formula & symmetry & case & method & result & lab value \\
\hline
F3Pd4S5 & Imm2, orthorhombic & at 3 GPa & PBE & density 5.394 g/cm³; mean distance to the nearest neighbour 2.224 Å; shortest distance from S to its first shell of neighbours 2.270 Å; longest distance from S to its first shell of neighbours 2.961 Å; change in volume -17.49 % & - \\
wurtzite CdTe & P63mc, hexagonal & -0.5% biaxial strain in the (0001) plane & PBEsol & calculated smallest direct gap 0.682 eV & CdTe (P63mc): band gap = 1.47 eV (film, UV-Vis absorption) \\
ordered Al0.5Ga0.5P & P-4m2, tetragonal & P-4m2 order with 22% unlike pairs & GFN1-xTB (tight binding) & volume 21.9 Å³/atom & - \\
NW & I4/mmm, tetragonal & - & r2SCAN+rVV10 & density of states within about 0.2 eV of the Fermi level 0.384 states/eV per atom; mean Fermi velocity 3.734 10⁵ m/s & - \\
YBCO (YBa2Cu3O7) & - & +3% uniaxial strain along [100] & r2SCAN & density of states within about 0.4 eV of the Fermi level 0.297 states/eV per atom; uniaxial stress, positive in tension 4.321 GPa & - \\
AgIn2 & I4/mmm & - & revPBE & density of states within about 0.2 eV of the Fermi level 0.366 states/eV per atom; mean Fermi velocity 12.26 10⁵ m/s & - \\
AlIn2Sb3 & P3m1, trigonal & -2% uniaxial strain along [11-20] & LAK & volume 34.8 Å³/atom & - \\
ZrGeO4 & Cmmm & - & HSE06@PBE & calculated band gap 3.23 eV & - \\